Computed values

[DFT (PBE)] HfNF (F-43m, no. 216): volume = 11.5 Å³/atom
[DFT (PBEsol)] Bi2RuFeO6 (bismuth ruthenium iron oxide) (R3, no. 146), -0.5% (0001) biaxial strain: strain normal to the (0001) plane = 0.930 %
[RPBE] cubic Cs3Sb (Fm-3m, no. 225), uniaxially strained by -1.2% along [110]: theoretical band gap = 1.13 eV; vs experiment: unstrained Cs3Sb (DO3, Fm-3m): band gap 1.6 eV
[r2SCAN meta-GGA] CrZrN2 (P4/mmm): density of states within about 0.2 eV of the Fermi level = 0.327 states/eV per atom, mean Fermi velocity = 5.814 10⁵ m/s, spin polarisation near the Fermi level = 42.45 %, shear modulus (Hill average) = 154.6 GPa, Young's modulus (Hill average) = 380.6 GPa, elastic constant C11 = 450.4 GPa
[DFT (PBE)] Hf2Ge (I4/mcm), +1.5% biaxial strain in the (100) plane: volume = 19.9 Å³/atom
[r2SCAN meta-GGA] Na4SeSO8 (F222, no. 22): lattice constant a = 5.986 Å, lattice constant b = 9.914 Å, lattice constant c = 12.41 Å, density = 2.984 g/cm³, mean distance to the nearest neighbour = 1.783 Å, shortest distance from Na to its first shell of neighbours = 2.289 Å
[PET-OMat-S+D3(BJ) (machine-learned potential)] ScAsSe2Te (R3m, no. 160): volume = 24.0 Å³/atom
[DFT (PBE)] AlNbO4 (aluminum niobium oxide) (Cmmm, no. 65), +2% (001) biaxial strain: volume = 10.9 Å³/atom
[DFT-LDA] PbBi2ZrO6 (R3), R3 order with 20% unlike pairs: volume = 15.3 Å³/atom
[DFT (PBE)] colquiriite-type LiCaCrF6, spin-unpolarized (remark: doubtful: it includes the strain energy of another functional's geometry): energy relative to the ferromagnetic start = 2313 meV per Cr atom
[MACE-MPA-0 (machine-learned potential)] CoAgAl2 intermetallic (P4/mmm, no. 123), uniaxially strained by -1% along [001]: volume = 13.8 Å³/atom
[PET-OMat-S (machine-learned potential)] NiCoRuAl3 intermetallic (P4mm, no. 99): volume = 12.5 Å³/atom
[DFT (PBE)] TiNiAl2 intermetallic (P3m1, no. 156): Drude plasma energy (mean over directions) = 1.555 eV, Drude plasma energy (in the basal plane) = 1.522 eV, resistivity times mean free path, ρλ (mean over directions) = 38.69 10⁻¹⁶ Ω m², resistivity times mean free path, ρλ (in the basal plane) = 41.77 10⁻¹⁶ Ω m², resistivity times mean free path, ρλ (along c) = 33.72 10⁻¹⁶ Ω m²
[DFT (PBEsol)] Ru2RhCo (Pmm2): energy of formation = 0.07 eV/atom
[DFT (PBEsol)] FeSb2S4 (Pnma, no. 62), under 9 GPa pressure (remark: doubtful): theoretical band gap = 0.15 eV
[r2SCAN meta-GGA] SnBi intermetallic (R-3m, no. 166): density of states within about 0.2 eV of the Fermi level = 0.567 states/eV per atom, mean Fermi velocity = 12.38 10⁵ m/s, energy relative to the Cmce structure = 116.0 meV/atom
[SevenNet-l3i5+D3(BJ) (machine-learned potential)] Al4Se3S (P3m1): shear modulus (Hill average) = 14.15 GPa, Young's modulus (Hill average) = 36.87 GPa, elastic constant C11 = 90.83 GPa, elastic constant C12 = 33.32 GPa, elastic constant C13 = 10.64 GPa, elastic constant C33 = 33.26 GPa
[DFT (PBE)] PbTiO2Te (P4/mmm, no. 123): density = 7.279 g/cm³, mean distance to the nearest neighbour = 2.375 Å, lattice constant a = 4.116 Å, lattice constant c = 5.584 Å, mean distance from the Te site to its 6 nearest neighbours = 2.871 Å
[DFT (PBE)] AgMnAsS3 (Cc, no. 9) (remark: not the ground state): density = 4.158 g/cm³, mean distance to the nearest neighbour = 2.361 Å, lattice constant a = 6.671 Å, lattice constant b = 11.25 Å, lattice constant c = 7.743 Å, β of the conventional cell = 113.4 °
[DFT (PBEsol)] MgZnO2 (R3m), +1.6% biaxial strain in the (0001) plane: theoretical smallest direct gap = 1.512 eV; vs experiment: MgZnO2 (alloy, P63mc): band gap 4.5 eV (film)
[EAM (force field)] Fe2Co3Ni3 intermetallic (P4mm, no. 99) (remark: without LO-TO splitting): top optical phonon = 310 cm-1
[DFT (PBEsol)] PrRu3B2 (praseodymium ruthenium boride) (P6/mmm, no. 191), -2% (0001) biaxial strain: lattice constant a = 5.367 Å, lattice constant c = 3.000 Å, density = 10.33 g/cm³, mean distance to the nearest neighbour = 2.297 Å, shortest distance from Ru to its first shell of neighbours = 2.157 Å, longest distance from Ru to its first shell of neighbours = 2.157 Å; vs experiment: unstrained PrRu3B2 (hexagonal CeCo3B2 type, P6/mmm): a = 5.532 Å
[DFT-LDA] Ba2ZrTiO6 (P4/mmm), +3% uniaxial strain along [001]: mean transverse strain = -0.814 %
[DFT (PBEsol)] GeSi2 (Imm2, no. 44), +0.8% (001) biaxial strain: lowest optical phonon at the zone centre (negative if imaginary) = 98.17 cm⁻¹
[DFT (PBEsol)] NbTaMo2 intermetallic (Fm-3m, no. 225): volume = 16.3 Å³/atom
[PET-OMat-S (machine-learned potential)] Cs2KBiCl6 (Fm-3m): volume = 37.9 Å³/atom
[PET-OMAD-S (machine-learned potential)] CuPt-ordered InGaSb2 (R3m, no. 160): volume = 31.6 Å³/atom
[MACE-MPA-0 (machine-learned potential)] GeSi2N4 (Imma, no. 74), -1.6% (001) biaxial strain: energy relative to the unstrained cell = 8.647 meV/atom, mean in-plane stress, positive in tension = -9.856 GPa
[PBE+D3(BJ)] WSnS3Se (P3m1), +2% biaxial strain in the (0001) plane (remark: doubtful): energy relative to the unstrained cell = 7.287 meV/atom
[DFT (PBE)] B20 RuSi: density = 8.079 g/cm³, mean distance to the nearest neighbour = 2.394 Å, lattice constant a = 4.735 Å, mean distance from the Ru site to its 7 nearest neighbours = 2.545 Å; vs experiment: density 8.25 g/cm³ (FeSi type), a = 4.73 Å (FeSi type (B20))
[WC] LiGa3 intermetallic (Pm-3m, no. 221) (remark: doubtful): mean Fermi velocity = 12.14 10⁵ m/s
[DFT-LDA] tetragonal SnO, +1.5% (001) biaxial strain: energy relative to the unstrained cell = 3.865 meV/atom, mean in-plane stress, positive in tension = 2.514 GPa